Within DFT (PBEsol), MgCd₂Zn₂Te₅ [Imm2, #44] ((001)-plane biaxial strain: +2%) is found to have a unit-cell parameter a of 4.536 Å, a length of lattice vector b of 4.542 Å, a unit-cell parameter c of 30.95 Å, a calculated density of 5.302 g cm⁻³, an average nearest-neighbor distance ⟨d_NN⟩ of 2.720 Å and a minimum first-shell distance around Mg of 2.779 Å.

RbSn₂PCl₆ [P4/mmm, #123] was studied in DFT (PBEsol), where its unit-cell parameter a equals 5.291 Å, its unit-cell parameter c equals 10.79 Å, its calculated density equals 3.115 g cm⁻³, its average nearest-neighbor distance ⟨d_NN⟩ equals 2.870 Å, its minimum first-shell distance around P equals 3.741 Å and its longest P–neighbour distance in the first coordination sphere equals 3.972 Å.

When CdAs (Pbca) is measured, a = 5.993, b = 7.819, c = 8.011 Å (powder, X-ray diffraction, on the paper's own axes) and the density is 6.63 g/cm³ (orthorhombic). CdAs [Pbca, #61] was studied in DFT (PBE), where its unit-cell parameter a equals 6.095 Å, its length of lattice vector b equals 7.922 Å, its unit-cell parameter c equals 8.161 Å, its calculated density equals 6.315 g cm⁻³, its average nearest-neighbor distance ⟨d_NN⟩ equals 2.576 Å and its minimum distance from Cd to any other atom equals 2.672 Å.

MnFeAlAs [P21] (+1% uniaxial strain along [100]) was studied in DFT (PBEsol), where its unit-cell parameter a equals 4.671 Å, its length of lattice vector b equals 4.633 Å, its unit-cell parameter c equals 4.664 Å, its calculated density equals 7.007 g cm⁻³, its average nearest-neighbor distance ⟨d_NN⟩ equals 2.351 Å and its minimum first-shell distance around Mn equals 2.361 Å.

Within rev-vdW-DF2, Sn₂BiSb₃Te₈ [Cm, #8] ((100)-plane biaxial strain: +0.75%) is found to have a unit-cell parameter a of 27.58 Å, a length of lattice vector b of 4.419 Å, a unit-cell parameter c of 7.664 Å, a calculated density of 6.545 g cm⁻³, an average nearest-neighbor distance ⟨d_NN⟩ of 3.089 Å and a minimum first-shell distance around Te of 3.010 Å.

Within DFT (PBEsol), ordered Sn₀.₂Ge₀.₄Si₀.₄ [Cm, #8] ((100)-plane biaxial strain: -3%) is found to have a unit-cell parameter a of 13.47 Å, a length of lattice vector b of 3.941 Å, a unit-cell parameter c of 9.660 Å, a calculated density of 4.675 g cm⁻³, an average nearest-neighbor distance ⟨d_NN⟩ of 2.399 Å and a minimum first-shell distance around Ge of 2.378 Å.

Measurements on LiIrGa2 (Fm-3m) find a = 6.032 Å (295 K, powder X-ray diffraction). LiIrGa2 [Fm-3m] was studied in DFT (PBEsol), where its unit-cell parameter a equals 6.010 Å, its calculated density equals 10.36 g cm⁻³ and its average nearest-neighbor distance ⟨d_NN⟩ equals 2.602 Å.

Within DFT (PBE), Pb2SnTiO6 [P4mm] (+1.2% uniaxial strain along [110]) is found to have a unit-cell parameter a of 5.699 Å, a unit-cell parameter c of 4.267 Å, a calculated density of 8.114 g cm⁻³, an average nearest-neighbor distance ⟨d_NN⟩ of 2.068 Å, a minimum first-shell distance around Pb of 2.551 Å and a longest Pb–neighbour distance in the first coordination sphere of 2.902 Å.